Simulation summary

crystal	space group	system	functional	remark	result	experiment
FeCo₃Al₄	Im3̄m, no. 229	(211) surface plane, NM calculation	r2SCAN	-	vacuum work function 4.6 eV	-
Zr₁₃Hg₆N₈	P3̄m1, no. 164	-	r2SCAN	-	shear modulus 75 GPa; Young's modulus (Y) 194 GPa	-
ordered Mg₀.₈Zn₀.₂O	I4/m, no. 87	-	HSE06	-	total magnetic moment per atom 0.0 μB per atom	-
Zn₂₄S₂₃	Pm, no. 6	(101̄) surface plane	LDA	may be polar	surface energy γ 0.8 J m⁻²	-
Li₇Co₈AuC₃₂O₃₂	R3m, no. 160	-	r2SCAN	-	total magnetic moment per atom 0.0 μB per atom	-
Ta₅Ag	C2/m, no. 12	(001) surface plane, slab: large	RPBE	-	DFT (RPBE) adsorption energy for O* 1.98 eV	-
Na₁₂Fe₁₂Te₇SeO₄₈	R3̄, no. 148	-	r2SCAN+rVV10	-	heat of formation -1.6 eV atom⁻¹	-
Bi₈Al₂CrSi₉O₃₆	Pm, no. 6	-	r2SCAN	-	density ρ 5.49 g/cm3; energy above the convex hull of competing phases 30 meV/atom; crystal binding energy relative to isolated atoms 5.45 eV atom⁻¹	-
ZnBe8(SeO5)(SeO4)8	P1	-	HSE06	-	heat of formation -1.2 eV atom⁻¹	-
Hf₈Zr₈C₁₂F₉	P3̄m1, no. 164	-	r2SCAN	-	density ρ 8.60 g/cm3; energy above the convex hull of competing phases 44 meV/atom; crystal binding energy relative to isolated atoms 7.20 eV atom⁻¹; N(EF) 0.32 per eV per atom	-
Ca₆Nb₁₀C₁₅	Im3̄m, no. 229	-	r2SCAN	-	cell volume per atom 13 Å³ per atom	-
BaCu₄Ag	Cmmm, no. 65	compare: mixture	RPBE against the same mixture relaxed again	-	energy above the competing-phase mixture (RPBE) 69 meV/atom	-
CsPrPdO₃	C2/m, no. 12	(001) surface plane	the study of adsorption in HSE06 (starting from r2SCAN's structures)	-	energy of adsorption of CO from the Heyd–Scuseria–Ernzerhof (HSE06) functional -0.14 eV	-
NiHf₁₅O₃₂	P1, no. 1	-	r2SCAN	-	total magnetic moment per atom 0.0 μB per atom	-
Th₃As₅S	P2₁/c, no. 14	-	RPBE	-	DFT (RPBE) adsorption energy for H* 0.12 eV; OH adsorption energy (RPBE) -1.54 eV; difference in adsorption energy (H minus OH) calculated with the RPBE functional 1.66 eV	-
NaSrCaSiO₄F	P2₁/c, no. 14	-	HSE06	-	theoretical band-gap energy 6.0 eV	-
MoP2	Pm	-	PBEsol	-	shear modulus 65 GPa; Young's modulus (Y) 161 GPa	-
ReOsSi₂P	Pbcn, no. 60	(110) surface plane	r2SCAN	may be polar	surface energy γ 2.1 J m⁻²	-
K₂TiGeO₅	P4/nmm, no. 129	-	HSE06	-	theoretical Eg^dir 5.12 eV; bandgap calculated with spin–orbit coupling (SOC) 4.99 eV	-
Na₃Pd₁₃Si₂	P4/mmm, no. 123	-	r2SCAN	-	density ρ 8.89 g/cm3; energy above the convex hull of competing phases 99 meV/atom; crystal binding energy relative to isolated atoms 3.92 eV atom⁻¹; N(EF) 0.74 per eV per atom	-
Sc₂CO	I4₁/amd, no. 141	(100) surface plane	RPBE	on (100), N next to Sc, H to C	RPBE dissociative adsorption energy of NH₃ (adjacent fragments) -0.56 eV	-
WMoO6	P21	-	r2SCAN+U	-	compression modulus 44 GPa	-
MgSe	P6₃/mmc, no. 194	-	r2SCAN	-	hydrogenic donor binding energy 42.5 meV; donor Bohr radius 13.8 Å; effective static dielectric constant seen by a point charge 12.4	-
Ba₂Ca₃Si₂N₆	C2/m, no. 12	-	an estimate of Ce³⁺'s light (PBEsol ΔSCF and a learned potential's force constants)	-	estimated Stokes shift of the Ce³⁺ emission 0.32 eV; estimated FWHM of each of the two Ce³⁺ emission bands at room temperature 234 meV	-
scheelite-type SrMoO₄	I4₁/a, no. 88	-	r2SCAN	-	heat of formation -2.8 eV atom⁻¹	formation enthalpy -1561.1 kJ/mol (298 K)
ThRu₂P₂	Pnma, no. 62	-	r2SCAN	-	total magnetic moment per atom 0.0 μB per atom	-
ZrTa₄H₂S	P4/nmm, no. 129	-	r2SCAN	-	theoretical band-gap energy 0.0 eV	-
Ni₇Pt₂B₈	C2/m, no. 12	-	r2SCAN	-	density ρ 9.90 g/cm3; energy above the convex hull of competing phases 48 meV/atom; crystal binding energy relative to isolated atoms 5.70 eV atom⁻¹; N(EF) 0.27 per eV per atom	-
Rb₂Ga₂Se₃	C2/m, no. 12	-	the study of doping limits (r2SCAN+rVV10, against HSE06's band edges)	-	upper limit of the Fermi level under n-type doping, measured down from the CBM 0.52 eV; p-type pinning energy relative to the VBM -0.21 eV	-
ordered WTe₀.₂₅S₁.₇₅	R3m, no. 160	-	r2SCAN+D4	-	cell volume per atom 20 Å³ per atom	-
V₄Mn₂CoSi	R3̄m, no. 166	(0001) surface plane	r2SCAN	-	vacuum work function 4.5 eV	-
Bi2Al4O9	Pbam	-	r2SCAN	-	total magnetic moment per atom 0.0 μB per atom	-